Computed values

Calculations on OsBiO4 (#15) with DFT-r2SCAN yield a calculated band gap of 0.45 eV.
Calculations on AlKTe2 (#15) with HSEsol yield a mean atomic volume of 35.0 Å^3/atom.
Calculations on Au2AgKSe2 (#13) with DFT-HSE06 yield a calculated E_g (direct) of 2.58 eV, a crystal density of 6.27 g/cm³ and a decomposition energy (negative if stable) of -13 meV per atom.
With DFT-PBEsol, we obtain for Ag3Sb (#223) a crystal density of 9.70 g/cm³ and a total DOS at the Fermi energy of 0.15 per eV per atom. In experiments on Ag3Sb (dyscrasite, Pmm2), the density is 9.74 g/cm³.
Calculations on Mn4Zn3CaO12 (#204) with DFT-PBE yield a crystal density of 5.51 g/cm³, a decomposition energy (negative if stable) of 88 meV per atom and a cohesive energy per atom of 4.62 eV atom⁻¹.
Calculations on AlZn2Mn3 (#164) with DFT-r2SCAN yield a calculated band gap of 0.00 eV.
With DFT-HSE06, we obtain for PtBaF5 (#2) a calculated band gap of 3.24 eV.
With DFT-PBE, we obtain for AlBe4BN2 (#166) a net spin moment of 0.00 Bohr magnetons per atom.
Calculations on barium magnesium tungstate (#164) with r²SCAN+U yield a net spin moment of 0.00 Bohr magnetons per atom.
With r²SCAN+rVV10, we obtain for K2TcBr6 (Fm-3m) a formation energy from the elements of -1.27 eV atom⁻¹.
With DFT-r2SCAN, we obtain for YbLiAs (#62) a net spin moment of 0.00 Bohr magnetons per atom.
Calculations on AuTlS2 (#47) with HSEsol yield a formation energy from the elements of -0.15 eV atom⁻¹.
Calculations on Cr2MnO8 (#58) with r²SCAN+U yield a formation energy from the elements of -1.61 eV atom⁻¹.
Calculations on RhSc3C4 (#12) with DFT-PBE yield a mean atomic volume of 11.7 Å^3/atom. Experimentally, it has a volume of 11.55 Å³/atom (diffraction).
Calculations on SnBa3O (#140) with DFT-r2SCAN yield a net spin moment of 0.00 Bohr magnetons per atom.
Calculations on SnPb2F6 (#129) with DFT-HSE06 yield a calculated band gap of 4.37 eV.